{"formula": "Fe5Al2", "sg": "R-3m", "xc": "PBEsol+SOC", "net magnetization [μB per atom]": 1.43}
{"formula": "ZrAgIn", "sg": "P63/mmc", "xc": "DFT (r2SCAN)", "formation energy from the elements [eV/atom]": -0.24}
{"formula": "Pb5S4Se", "sg": "R-3m", "xc": "hybrid DFT (HSE06)", "remark": "doubtful", "hole eff. mass (directional harmonic avg.) [m0]": 0.143}
{"formula": "TaNbRh4Al6", "sg": "I4/mmm", "xc": "DFT (r2SCAN)", "DOS near EF (about ±0.4 eV) [states/eV per atom]": 0.345, "highest zone-center phonon frequency of the computed cell [1/cm]": 403.2, "ΔH_mix relative to NbRh2Al3 (P4/mmm) and TaRh2Al3 (P4/mmm) [meV/atom]": 2.139}
{"formula": "Al2SbAs", "sg": "P-4m2", "xc": "DFT (r2SCAN)", "ρ [g/cm^3]": 3.995, "average nearest-neighbour interatomic distance [Å]": 2.536, "average bond length from As to its 4 closest atoms [Å]": 2.504, "average bond length from Sb to its 4 closest atoms [Å]": 2.634}
{"formula": "GeSnO3", "sg": "R-3c", "xc": "mTASK", "me* [m0]": 0.77}
{"formula": "YGeS", "sg": "P4/nmm", "xc": "DFT-PBEsol", "DOS near EF (about ±0.2 eV) [states/eV per atom]": 0.335, "Voigt–Reuss–Hill shear modulus [GPa]": 56.26, "Young's modulus E in the Hill approximation [GPa]": 139.1, "C11 [GPa]": 181.5, "C12 [GPa]": 61.91, "C13 [GPa]": 39.09}
{"formula": "Na2HfF6", "sg": "P-31m", "xc": "PET-MAD-S 1.6 (machine-learned potential)", "remark": "without LO-TO splitting", "highest Γ-point phonon frequency [1/cm]": 578}
{"formula": "Ba4SbBiO", "sg": "I4mm", "xc": "r²SCAN0+SOC", "calculated Eg^dir [eV]": 1.582}
{"formula": "Heusler MgPd2In", "xc": "rVV10", "DOS near EF (about ±0.2 eV) [states/eV per atom]": 0.393, "average Fermi velocity [10⁵ m/s]": 9.402}
{"formula": "Hf7ZrO4", "sg": "Cm", "xc": "DFT (r2SCAN)", "DOS near EF (about ±0.4 eV) [states/eV per atom]": 0.334, "highest zone-center phonon frequency of the computed cell [1/cm]": 449.9, "ΔH_mix relative to Zr2O (Pnnm) and Hf2O (Pnnm) [meV/atom]": 0.853}
{"formula": "K2Ba2BiSb", "sg": "P-4m2", "case": "-2.25% biaxial strain in the (100) plane, other dimensions held", "xc": "DFT-PBEsol", "calculated band gap [eV]": 0.96}
{"formula": "HfTi2Ru3", "sg": "P4/mmm", "xc": "hybrid DFT (HSE06)", "wavenumber of the lowest-lying optical phonon at the Brillouin zone centre (negative if imaginary) [1/cm]": 98.68}
{"formula": "LaZrAu2Ge2", "sg": "P-3m1", "xc": "SevenNet-0 (machine-learned potential)", "C44 [GPa]": 20.09, "ν_VRH": 0.423, "longitudinal wave velocity of the polycrystalline aggregate [km/s]": 3.479, "speed of sound (shear waves, polycrystal) [km/s]": 1.272, "elastic Debye temperature θD [K]": 154.4}
{"formula": "Al3P2Sb", "sg": "I-4m2", "case": "-1% uniaxial strain along [001]", "xc": "hybrid DFT (HSE06)", "calculated band gap [eV]": 1.63}
{"formula": "4H-SiC", "case": "+2.4% uniaxial strain along [11-20]", "xc": "PET-OMAD-S+D3(BJ) (machine-learned potential)", "cell volume per atom [Å³ per atom]": 10.3, "measured": "unstrained SiC (R3m): volume = 10.36 Å³/atom (diffraction)"}